Computed values

HSE06 predicts that NbS [P-6m2] (-2% biaxial strain in the (10-10) plane) has a cell volume per atom of 14.9 Å³/atom. As measured, unstrained NbS (P-6m2) has a volume of 15.55 Å³/atom (diffraction).
LDA predicts that CoIrCuZn [F4̄3m] has an electronic DOS in a window of about ±0.2 eV centered on the Fermi energy of 0.708 states/eV per atom, a ⟨v_F⟩ of 3.156 10⁵ m/s, a spin polarisation near the Fermi level of -54.67 % and a largest on-site spin moment of 1.589 Bohr magnetons.
RPA@r2SCAN predicts that MgTaNi₂ [P4/mmm] has a ΔH_f of -0.16 eV atom⁻¹.
PET-OMat-S (machine-learned potential) predicts that MnPt₄Zn [P4/mmm] (remark: not the ground state) has a shear modulus (VRH average) of 61.71 GPa, an isotropic Young's modulus in the Voigt–Reuss–Hill (VRH) scheme of 165.9 GPa, a C11 of 296.1 GPa, a C12 of 95.20 GPa, a C13 of 147.5 GPa and a C33 of 225.7 GPa.
PBEsol gives PbZrTi₂O₇ [P2₁/m] a direction-averaged hole mass m_h (harmonic mean) of 1.800 m_e.
MACE-MPA-0 (machine-learned potential) gives Ta2As2SO [P-1] (remark: doubtful: it relaxed to a cell whose proportions differ from the given one's by over 8%) a lowest optical-branch frequency at the BZ center (negative for an imaginary mode) of 47.63 1/cm.
mBJ gives Ba₂ZnSeO₆ [R3̄m] (remark: doubtful) a direction-averaged hole mass m_h (harmonic mean) of 2.529 m_e.
PET-OMat-S (machine-learned potential) gives YTi₂BiO₆ [I4mm] a C44 of 2.50 GPa and a Poisson's ratio (Voigt–Reuss–Hill average) of 0.431.